{"compound": "MgAl2SnO6", "space_group": "R32, no. 155", "system": "at 4 GPa", "method": "DFT-PBEsol", "hole effective mass mh* harmonically averaged over directions [m0]": 0.663}
{"compound": "CdPbSSe", "space_group": "R3m, no. 160", "method": "DFT-PBEsol", "hole effective mass mh* harmonically averaged over directions [m0]": 0.468}
{"compound": "CSiO4", "space_group": "F-43m, no. 216", "method": "rSCAN", "remark": "doubtful", "hole effective mass mh* harmonically averaged over directions [m0]": 1.443}
{"compound": "TiO2", "space_group": "Fd-3m, no. 227", "system": "+2.4% biaxial strain in the (001) plane, other dimensions held", "method": "PBE+U", "remark": "doubtful", "hole effective mass mh* harmonically averaged over directions [m0]": 1.450, "experimental value": "unstrained TiO2 (anatase, I41/amd): hole mass = 0.8 m_e"}
{"compound": "MoSeS", "space_group": "P-3m1, no. 164", "method": "PBE+D3(BJ)", "hole effective mass mh* harmonically averaged over directions [m0]": 0.788}
{"compound": "Li2TaNbO6", "space_group": "R3", "method": "DFT (LDA)", "hole effective mass mh* harmonically averaged over directions [m0]": 2.529}
{"compound": "SrHfO3", "space_group": "Cmcm, no. 63", "system": "-1% uniaxial strain along [100]", "method": "DFT-PBE", "remark": "doubtful", "hole effective mass mh* harmonically averaged over directions [m0]": 1.832}
{"compound": "ordered Mg0.25Zn0.75S0.5Te0.5", "space_group": "P3m1, no. 156", "method": "DFT-PBE", "hole effective mass mh* harmonically averaged over directions [m0]": 0.255, "isotropic shear modulus μ (Hill approximation) [GPa]": 23.09, "E_VRH [GPa]": 60.06, "second-order elastic constant C11 [GPa]": 83.31, "second-order elastic constant C12 [GPa]": 37.76}
{"compound": "Y4AsO4Cl", "space_group": "P2/m, no. 10", "system": "+1% uniaxial strain along [010]", "method": "DFT-r2SCAN", "remark": "doubtful", "hole effective mass mh* harmonically averaged over directions [m0]": 0.761}
{"compound": "cubic HfO2", "method": "DFT (LDA)", "hole effective mass mh* harmonically averaged over directions [m0]": 0.705, "isotropic shear modulus μ (Hill approximation) [GPa]": 125.5, "E_VRH [GPa]": 329.0, "second-order elastic constant C11 [GPa]": 617.8, "second-order elastic constant C12 [GPa]": 124.8, "experimental value": "HfO2 (P21/c): shear modulus = 109.2 GPa (powder, sonic resonance at room temperature); HfO2 (phase not stated): Young's modulus = 220 GPa"}
{"compound": "LiLaSb2O7", "space_group": "I-4m2, no. 119", "method": "DFT-PBEsol", "remark": "doubtful: the gap is so narrow that the bands may be inverted", "hole effective mass mh* harmonically averaged over directions [m0]": 4.089}
{"compound": "ordered Ge0.25Si0.75", "space_group": "P3m1, no. 156", "system": "-1.2% biaxial strain in the (0001) plane", "method": "DFT-PBE", "hole effective mass mh* harmonically averaged over directions [m0]": 0.205, "ΔE vs. the undeformed cell [meV/atom]": 4.029, "mean in-plane normal stress in the tension-positive convention [GPa]": -2.593}
{"compound": "ordered Ga0.25Al0.75N", "space_group": "Pm, no. 6", "system": "+2% biaxial strain in the (010) plane, other dimensions held", "method": "PBE+D4", "hole effective mass mh* harmonically averaged over directions [m0]": 0.682}
{"compound": "TlGaS2", "space_group": "I4/mcm, no. 140", "method": "DFT (LDA)", "hole effective mass mh* harmonically averaged over directions [m0]": 0.738}
{"compound": "orthorhombic ZnGeN2", "space_group": "Pna21", "method": "GLLB-SC", "hole effective mass mh* harmonically averaged over directions [m0]": 0.460}
{"compound": "ScAsO4", "space_group": "I-4, no. 82", "system": "on the lattice of ScPO4", "method": "revPBE+D3(BJ)-ATM", "remark": "doubtful", "hole effective mass mh* harmonically averaged over directions [m0]": 6.606}
{"compound": "YIn2AlO6", "space_group": "R3, no. 146", "system": "-0.8% uniaxial strain along [0001]", "method": "AM05", "hole effective mass mh* harmonically averaged over directions [m0]": 1.924, "ΔE vs. the undeformed cell [meV/atom]": 0.512, "axial stress under uniaxial loading (tensile positive) [GPa]": -1.469}
{"compound": "Bi2Te2Se", "system": "freestanding sheet, +1% biaxial strain in its plane", "method": "PBE+D3(BJ)", "hole effective mass mh* harmonically averaged over directions [m0]": 0.539}
{"compound": "Ba2SrTi3O9", "space_group": "P4mm, no. 99", "system": "+2.4% biaxial strain in the (001) plane", "method": "DFT-r2SCAN", "remark": "doubtful", "hole effective mass mh* harmonically averaged over directions [m0]": 1.223}
{"compound": "NaBaZrBiO6", "space_group": "F-43m", "system": "-2.4% biaxial strain in the (001) plane", "method": "DFT-PBE", "remark": "doubtful", "hole effective mass mh* harmonically averaged over directions [m0]": 1.444}
{"compound": "SnPt2S6", "space_group": "P-31m, no. 162", "system": "+2% biaxial strain in the (0001) plane, other dimensions held", "method": "rev-vdW-DF2", "hole effective mass mh* harmonically averaged over directions [m0]": 0.728, "ΔE vs. the undeformed cell [meV/atom]": 10.23, "mean in-plane normal stress in the tension-positive convention [GPa]": 3.754}
{"compound": "ordered ZnS0.25Se0.25Te0.5", "space_group": "Pm, no. 6", "method": "DFT-PBE", "hole effective mass mh* harmonically averaged over directions [m0]": 0.183}
{"compound": "ordered Ga0.5Al0.5Sb", "space_group": "Cm, no. 8", "system": "+3.6% uniaxial strain along [100], other dimensions held", "method": "DFT-PBE", "hole effective mass mh* harmonically averaged over directions [m0]": 0.083}
{"compound": "ZnHfO3", "space_group": "R3c", "method": "DFT-PBEsol", "hole effective mass mh* harmonically averaged over directions [m0]": 2.701, "isotropic shear modulus μ (Hill approximation) [GPa]": 79.29, "E_VRH [GPa]": 208.7, "second-order elastic constant C11 [GPa]": 314.9, "second-order elastic constant C12 [GPa]": 154.6}
{"compound": "ordered In0.5Ga0.5Se", "space_group": "R3m, no. 160", "method": "PBE+D3(BJ)", "hole effective mass mh* harmonically averaged over directions [m0]": 0.121}
{"compound": "Ba2SnTiO6", "space_group": "P4/mmm, no. 123", "system": "-1% biaxial strain in the (110) plane", "method": "DFT-PBE", "remark": "doubtful", "hole effective mass mh* harmonically averaged over directions [m0]": 1.143}
{"compound": "NaCrSe2", "space_group": "R-3m, no. 166", "system": "-1.5% uniaxial strain along [1-100]", "method": "DFT-PBEsol", "remark": "doubtful", "hole effective mass mh* harmonically averaged over directions [m0]": 2.405}
{"compound": "AlGaS3", "space_group": "R3c, no. 161", "method": "RPBE", "hole effective mass mh* harmonically averaged over directions [m0]": 0.650}
{"compound": "ordered MoS0.5Se1.5", "system": "freestanding sheet", "method": "GFN1-xTB (tight binding)", "hole effective mass mh* harmonically averaged over directions [m0]": 1.964}
{"compound": "ordered In0.4Al0.6P0.2As0.8", "space_group": "Cm, no. 8", "method": "PBE+D3(BJ)", "hole effective mass mh* harmonically averaged over directions [m0]": 0.393}
{"compound": "Ni2GeO4", "space_group": "Fd-3m", "system": "+1.5% biaxial strain in the (001) plane", "method": "DFT-r2SCAN", "hole effective mass mh* harmonically averaged over directions [m0]": 1.504, "largest atomic spin magnetic moment [Bohr magnetons]": 1.661, "ΔE vs. the undeformed cell [meV/atom]": 4.006, "mean in-plane normal stress in the tension-positive convention [GPa]": 4.533, "experimental value": "unstrained Ni2GeO4 (cubic, Fd-3m): ordered moment = 2.2 μB (for Ni, 4.2 K)"}
{"compound": "ordered Hg0.25Cd0.75S0.75Se0.25", "space_group": "P3m1, no. 156", "method": "DFT-PBE", "remark": "doubtful: the gap is so narrow that the bands may be inverted", "hole effective mass mh* harmonically averaged over directions [m0]": 0.138}